DFT results

At the r²SCAN+U+rVV10 level, FeTa3O6F6 (R3m) shows a bulk modulus B of 74 GPa.

At the r²SCAN+U level, orthorhombic FeIn2AlO6 (Ibca, #73) shows a bulk modulus B of 189 GPa.

According to r2SCAN, tetragonal Co2FeAl (P4/mmm, #123) has a bulk modulus B of 199 GPa.

At the r2SCAN level, Ti17MnO3 (R3m) shows a bulk modulus B of 137 GPa.

At the r²SCAN+rVV10 level, Zn2SeS (I-42d) shows a bulk modulus B of 74 GPa.

According to r2SCAN, rhombohedral Sr2Be2Si15 (R3, #146) has a bulk modulus B of 75 GPa.

According to r2SCAN, Cu3Co3Se8 (R-3m) has a bulk modulus B of 95 GPa.

At the r²SCAN+rVV10 level, monoclinic tellurium disulfide (C2, #5) shows a bulk modulus B of 19 GPa.

According to PBEsol, TiTaMn2 (Fm-3m) has a bulk modulus B of 228 GPa.

At the r²SCAN+rVV10 level, hexagonal Li2TlBi (P63/mmc, #194) shows a bulk modulus B of 32 GPa.

According to r²SCAN+rVV10, monoclinic Bi2PoTe2 (C2/m, #12) has a bulk modulus B of 32 GPa.

At the r2SCAN level, monoclinic ordered Zr0.5Ti0.5O2 (P2/c, #13) shows a bulk modulus B of 192 GPa. Experimentally, Zr0.5Ti0.5O2 (columbite-type (alpha-PbO2), disordered cations, Pbcn) has a bulk modulus of 144 GPa (ceramic, 300 K, high-pressure x-ray diffraction).